formula	symmetry	system	method	remark	result	lab value
ordered SnS1.5Se0.5	P3m1	-	PBE+D3(BJ)	-	volume per atom 23.3 A^3/atom	-
BaHf3O9Sr2	P4/mmm	-	mBJ	-	orientationally averaged effective hole mass (harmonic average) 1.542 m₀	-
Li4SrSe2Br2	P4/mmm	-1.5% uniaxial strain along [110]	PBE	-	orientationally averaged effective hole mass (harmonic average) 0.864 m₀; energy relative to the unstrained structure 0.800 meV atom⁻¹; uniaxial tensile stress (negative in compression) -0.620 GPa	-
LaTaO4	P-4m2	on the lattice of YTaO4	PBE	without LO-TO splitting	top zone-centre optical mode 711 1/cm	unstrained LaTaO4 (P21/c): highest zone-centre phonon = 832 cm⁻¹ (polycrystal, 97.5% dense, infrared reflectivity fit)
ordered AlSb0.75P0.25	P-43m	-	PBEsol	-	mass per unit volume 3.897 g cm⁻³; nearest-neighbor distance averaged over all atoms 2.518 Å; lattice parameter along the a axis 5.989 Å; average of the 4 shortest interatomic distances from the Al site 2.596 Å	-
lead tetrafluoride (PbF4)	I4/mmm	-	LDA	-	volume per atom 13.5 A^3/atom	volume = 14.48 Å³/atom (diffraction)
ordered Sn0.5Si0.5O2	P2	-	PBEsol	-	orientationally averaged effective hole mass (harmonic average) 5.402 m₀	-
ordered LiGa0.5Al0.5O2	C2/m	-	r²SCAN	-	volume per atom 8.4 A^3/atom	-
PbSe2Zn	R-3m	-	PET-MAD-S 1.6 (machine-learned potential)	-	B0 62 GPa	-
SeTe2Zn3	I-4m2	-	Stillinger-Weber (force field)	-	C44 31.37 GPa; νH 0.320; speed of sound (longitudinal, polycrystalline) 4.311 km s⁻¹; vt (polycrystal) 2.217 km s⁻¹; Debye characteristic temperature from elastic data 247.9 K	-
Ba2RuNbO6	P4/mmm	-1.5% biaxial strain in the (110) plane	LDA	doubtful	energy relative to the unstrained structure 7.296 meV atom⁻¹; mean in-plane stress (negative in compression) -5.957 GPa	-
ordered Ge0.5Si0.5AsCl	C2	+2.25% equibiaxial strain in (001)	PBE+D3(BJ)	-	longest Cl bond length in the first coordination shell 2.093 Å; out-of-plane strain ε⊥ for the (001) orientation -2.130 %	-